Calculations on ordered HfSe1.25S0.75 (space group Pm) with r²SCAN+D3(BJ) yield a bulk elastic modulus of 35 GPa.

Calculations on Zn3Sb2 (trizinc diantimonide) (space group P-3m1) with MACE-MPA-0 (machine-learned potential) yield a bulk elastic modulus of 46 GPa.

With WC, we obtain for C15 ZrFe2 a magnetization M of 0.9 Bohr magnetons per atom. As measured, it has a saturation moment per atom of 1.047 μB (4.2 K, saturation magnetization).

With DFT (r2SCAN), we obtain for MoTiSe4 (space group Cmmm) a theoretical band gap Eg of 0.0 eV.

Calculations on MnCoCdSi (space group P4mm) (+3.6% biaxial strain parallel to (100)) with DFT (LDA) yield a near-Fermi-level density of states (DOS, window half-width ≈ 0.2 eV) of 0.439 states/eV per atom, a mean magnitude of the group velocity on the Fermi surface of 3.862 10⁵ m/s, a spin polarisation of the electronic states near the Fermi level of -5.35 % and a maximum spin magnetic moment on a single atom of 2.404 μB.

With PET-OMat-S (machine-learned potential), we obtain for CoRuAl (space group P3m1) (remark: without LO-TO splitting) an ω_max(Γ) of 343 cm-1.

With mBEEF, we obtain for SiN2 (space group Pa-3) (-2.4% uniaxial strain along [001]) an E(ε) − E(0) of 10.87 meV/atom and a uniaxial stress (+ tensile, − compressive) of -19.35 GPa.

With DFT (r2SCAN), we obtain for MgTlO6Br (space group P-31c) a volume per atom of 12 Å³/atom.